First-principles data

When full-Heusler TiRu2Ge is calculated with PBEsol (remark: without LO-TO splitting), the highest optical phonon frequency at Γ is 247 cm⁻¹.

We ran PBEsol on Pd2Sn3 (space group P-3m1) (remark: without LO-TO splitting) and found that its highest optical phonon frequency at Γ is 143 cm⁻¹.

We ran HSE06 on NaGaSe2 (space group P-3m1) and found that its volume is 21.6 A^3/atom.

When Ba4Mg2CuAuSn4 (space group Imm2) is calculated with r2SCAN, the volume is 33.3 A^3/atom.

When AlGa2 (space group Fd-3m) is calculated with HSE06, the average DOS within approximately ±0.2 eV of the Fermi level is 0.316 states/eV per atom.

When Ba2PbF6 (space group Immm) (-0.8% (010) biaxial strain) is calculated with HSE06, the maximum first-shell bond length around lead is 2.609 Å and the relative change in the (010) interplanar spacing is 0.726 %.

When PtB (space group P63/mmc) is calculated with revTPSS, the average DOS within approximately ±0.2 eV of the Fermi level is 0.491 states/eV per atom and the mean Fermi speed is 5.410 10⁵ m/s.

When Cd2SnGeN4 (space group I-4) (in the Zn2SnGeN4 lattice) is calculated with PET-MAD-S 1.6 (machine-learned potential), the min. optical phonon freq. at Γ (imag. as negative) is 87.43 cm⁻¹.

When Fr4ZnSb2 (space group R-3m) is calculated with PET-MAD-S 1.6 (machine-learned potential), the ΔE_f is -0.51 eV per atom.

When Cs2LiAlCl6 (space group Fm-3m) (in the Cs2LiScCl6 lattice) is calculated with SCAN, the theoretical band gap is 4.56 eV.

When PdAl (space group P213) (+0.75% shear strain between [110] and [001]) is calculated with MACE-MPA-0 (machine-learned potential), the min. optical phonon freq. at Γ (imag. as negative) is 103.9 cm⁻¹.

When TiPtSi (space group F-43m) (under 2 GPa) is calculated with PBEsol, the theoretical minimum direct band gap is 1.741 eV.

When MgAgZn (space group I4mm) is calculated with PET-OMAD-S (machine-learned potential), the B_0 is 72 GPa.

When MgCd2CoO4 (space group R3m) is calculated with r2SCAN (remark: not the ground state), the magnetization M is 0.38 μ_B/atom.

We ran HSE06 on In3Ga3AlAs7 (space group R3m) and found that its theoretical minimum direct band gap is 0.659 eV.

When B2AsSb (space group P-4m2) (shear strain of +1.5% between the [100] and [001] directions) is calculated with WC, the energy difference ΔE with respect to the unstrained lattice is 1.317 meV per atom and the τ_shear is 1.745 GPa.

When YTi2Fe3 (space group P4/mmm) is calculated with r2SCAN, the volume is 14.3 A^3/atom.

When KYS2 (space group R-3m) (+2% (11-20) biaxial strain) is calculated with PBEsol, the volume is 25.8 A^3/atom. In the lab, unstrained KYS2 (R-3m) shows a volume of 25.54 Å³/atom (293 K, diffraction).

When Pb2CaBiBr2Cl (space group P4/mmm) is calculated with PET-OMAD-S (machine-learned potential), the ΔE_f is -0.94 eV per atom.

We ran r2SCAN on CaFeCoSi2 (space group I-4m2) and found that its ρ is 4.680 g/cm3, its ⟨d_NN⟩ is 2.411 Å, its average distance between Fe and its 4 nearest neighbours is 2.244 Å and its average distance between Co and its 4 nearest neighbours is 2.244 Å.

When BiTeBr (space group P63mc) is calculated with rev-vdW-DF2 (remark: without LO-TO splitting), the highest optical phonon frequency at Γ is 162 cm⁻¹. In the lab, BiTeBr (ambient-pressure layered phase, BiTeI type, P3m1) shows a highest zone-centre phonon of 152 cm⁻¹ (single crystal, 300 K, Raman spectroscopy).

When Mg2Zn5S5Te2 (space group R3m) is calculated with PET-OMat-S (machine-learned potential), the min. optical phonon freq. at Γ (imag. as negative) is 29.16 cm⁻¹.

When B20 RuGe is calculated with TM, the ΔE_f is -0.41 eV per atom.

When MgScAlO4 (space group R3m) is calculated with vdW-DF-cx, the ΔE_f is -3.31 eV per atom.